Hf1 Mo2 Pt1 S8 (C2/m, monoclinic) by vdW-DF-cx → N(E) within ~0.4 eV of E_F 0.506 states/eV per atom
Pb1 Te1 (P63/mmc, hexagonal), (11-20)-plane biaxial strain: +1.2% by MACE-MPA-0 (machine-learned potential) → minimum optical phonon frequency ω_min at the Γ point (imaginary modes negative) -28.68 1/cm
Hf3 Se8 Zr1 (P-3m1, trigonal) by r2SCAN meta-GGA → calculated direct band gap 1.400 eV
Ru2 Ti1 Y1 (P4/mmm, tetragonal) by DFT (PBEsol) → θ_D^el 365.2 K
cubic Cs2NaAlF6 (Fm-3m), +2% biaxial strain in the (001) plane by TASK → calculated direct band gap 10.58 eV
Ge2 Rh1 Si1 Sr1 (I4mm, tetragonal) by DFT-LDA → V/N 18.5 A^3/atom
Cs1 H1 Te1 (P21/m, monoclinic) by r2SCAN+D3(BJ)-ATM → directional harmonic mean hole mass ⟨1/m_h*⟩⁻¹ 0.791 m₀
Nb1 Pt2 (Immm, orthorhombic) by PET-OMAD-S (machine-learned potential) → V/N 15.5 A^3/atom [measured: volume = 15.60 Å³/atom (diffraction)]
Ge1 In2 Mg1 N4 (I-42m, tetragonal) by SevenNet-l3i5 (machine-learned potential) → elastic tensor component C44 94.43 GPa, VRH Poisson's ratio 0.300, polycrystalline P-wave velocity 6.215 km/s, v_t (polycrystal) 3.322 km/s, θ_D^el 458.1 K
Sc4La (I4/m) by DFT (PBEsol) (remark: without LO-TO splitting) → top zone-centre optical mode 184 1/cm
Al2 B3 N4 Sb1 (Imm2, orthorhombic) by DFT (PBEsol) → V/N 10.5 A^3/atom
Ac4N2O3 (C2/m) by DFT (PBEsol) → V/N 21.1 A^3/atom
Al1 Ni2 Sr1 (R-3m, rhombohedral) by HSE06 hybrid DFT → bulk modulus K 67 GPa
Ag1 Cu1 Fr2 O1 S3 (Cm, monoclinic) by HISS → Hill-averaged shear modulus G_H 4.08 GPa, E_Hill 11.31 GPa, maximum zone-centre phonon frequency ω_max of the modelled cell 562.8 1/cm, VRH Poisson's ratio 0.387, polycrystalline P-wave velocity 2.232 km/s, v_t (polycrystal) 0.959 km/s
ScAlN2 (P3m1) by DFT (PBEsol) → minimum optical phonon frequency ω_min at the Γ point (imaginary modes negative) 207.2 1/cm, mean phonon thermal conductivity κ_ph at a temperature of 300 K 69.16 W m-1 K-1, κ_L (⊥ c, 300 K) 75.08 W m-1 K-1, κ_L along the c axis at 300 K 57.30 W m-1 K-1, directionally averaged lattice thermal conductivity at 300 K without isotope scattering 69.19 W m-1 K-1
Ba1 Cu2 In1 S4 (I222, orthorhombic) by PET-OMat-S (machine-learned potential) (remark: without LO-TO splitting) → top zone-centre optical mode 319 1/cm
S2 Se1 Te2 Zn5 (Cm, monoclinic), (001)-plane biaxial strain: +2% by HSE06 hybrid DFT → V/N 24.4 A^3/atom
InGa3As4 (Pmm2), +1% biaxial strain in the (010) plane by GFN1-xTB (tight binding) (remark: without LO-TO splitting) → top zone-centre optical mode 241 1/cm
C4 V1 W3 (Amm2, orthorhombic) by DFT (PBEsol) (remark: without LO-TO splitting) → top zone-centre optical mode 740 1/cm
Cd2 P4 Si1 Sn1 (I-42m, tetragonal) by SG4 → formation energy -0.07 eV per atom
Pd5 Tl1 (Cmmm, orthorhombic) by HSE06 hybrid DFT → calculated energy gap 0.00 eV
rhombohedral BaTiO3 (R3m) by r2SCAN meta-GGA (remark: doubtful: two programs disagree under PBEsol) → longest Ti bond length in the first coordination shell 2.140 angstrom
L21 GdPd2In by DFT (PBEsol) → net spin moment 1.79 μB per atom
Br3 Ca4 Cl1 O4 (Cm, monoclinic) by r2SCAN+D3(BJ) → calculated density 3.296 g/cm³, average nearest-neighbor distance ⟨d_NN⟩ 2.228 angstrom, unit cell dimension a 18.67 angstrom, cell length b 4.417 angstrom, cell length c 6.260 angstrom, β angle of the conventional unit cell 102.9 degrees